Yb7Au3 (P63mc), Zr substituting for Yb (site 1 of 3), 1 in 28 by AM05 → density of states within about 0.4 eV of the Fermi level 0.685 states/eV per atom
AlNbCN (P3m1) by DFT (r2SCAN) → density of states within about 0.4 eV of the Fermi level 0.459 states/eV per atom
4H-AgI (P63mc) by rVV10 → volume 32.7 Å³ per atom; vs expt.: AgI (P6mm): volume = 34.45 Å³/atom (diffraction)
In4AlSb5 (I-4m2), (100) surface, 9.1 Å film by r²SCAN+rVV10 → ionization energy 4.83 eV
SrPtAl2 (R-3m), (10-10) surface, 9.9 Å film by DFT (LDA) → calculated band gap 0.00 eV
(110)-oriented V5CoPt4 surface (P4/mmm, no. 123), 7.5 Å thick film by r²SCAN+rVV10 → surface energy 3.20 J/m²
AlHfNbO6 (P42nm), (100) surface, 9.3 Å film by HISS+SOC → electron affinity 4.40 eV
MgZn3SSe3 (P3m1) by hybrid DFT (HSE06) → calculated smallest direct gap 2.671 eV
Ba4Sr2AlGaO2 (I4/mmm) by DFT (LDA) → density of states within about 0.4 eV of the Fermi level 0.661 states/eV per atom
(010)-oriented Y2PtSi surface (Amm2, no. 38), 5.9 Å thick film by DFT (PBEsol) → density of states within about 0.2 eV of the Fermi level 0.974 states/eV per atom
Pd5Ag4 (I4/mmm), neutral Pd vacancy (next to 6 Ag and 6 Pd), 27-atom cell by DFT (r2SCAN) → mean outward shift of the defect site's first shell of neighbours -0.028 Å, largest shift of a host atom 0.078 Å
BaAl (R-3m), Si substituting for Al, 1 in 14 by hybrid DFT (HSE06) (remark: doubtful) → calculated gap between filled and empty levels 0.000 eV
Rb7Au5O2 (Immm, no. 71) by DFT (PBEsol) (remark: doubtful: a label or description may not fit the structure that was computed) → lattice constant a 5.283 Å, lattice constant b 9.862 Å, lattice constant c 16.59 Å; vs expt.: a = 5.685, b = 9.328, c = 16.647 Å (diffraction, on the paper's own axes)
CdHg2S3 (Cc, no. 9) by SOGGA11 → volume 28.5 Å³ per atom
(10-10)-oriented Hf2TiAl3 surface (P6_3/mmc, no. 194), 13.9 Å thick film by hybrid DFT (HSE06) → calculated band gap 0.00 eV
(110)-oriented Li2PtAl surface (F-43m, no. 216), 6.4 Å thick film by hybrid DFT (HSE06) → work function 3.77 eV
Hf2S3Se, neutral Hf vacancy (next to 3 S and 3 Se) in a sheet, 36-atom cell by DFT (PBEsol) (remark: doubtful: the moment doesn't fit the electron count, so bands are partly filled on this k-mesh) → net spin moment of the cell 1.499 μB, largest spin moment on one atom 0.507 μB
ZrNi2Si2 (I4/mmm, no. 139), Sn substituting for Si, 1 of 10 replaced by DFT (r2SCAN) → density of states within about 0.4 eV of the Fermi level 0.570 states/eV per atom
Ca3PdIn3Ge2 (P-62m, no. 189) by r²SCAN+SOC (remark: doubtful: it includes the strain energy of another functional's geometry) → formation energy -0.71 eV per atom
parkerite-type Rh3Bi2Se2, Cl substituting for Se, 1 of 8 replaced by r²SCAN+SOC → density of states within about 0.4 eV of the Fermi level 0.496 states/eV per atom
(010)-oriented MgTl2Cl4 surface (C2/m, no. 12), 9.5 Å thick film by vdW-DF-C09 → ionization energy 6.38 eV
(110)-oriented TiTaNbMo6 surface (Fmm2, no. 42), 8.6 Å thick film by optB88-vdW → work function 3.98 eV
KH2MnPO5 (Pmn21), (100) surface, 11.3 Å film by LDA+U (remark: not the ground state) → electron affinity 2.11 eV
Ti5Se4 (I4/m), P substituting for Se, 1 in 12 by DFT (r2SCAN) → lattice constant a 9.670 Å, lattice constant c 3.498 Å, mean distance from the doped site to its 6 nearest neighbours 2.511 Å, change in volume per atom -0.167 %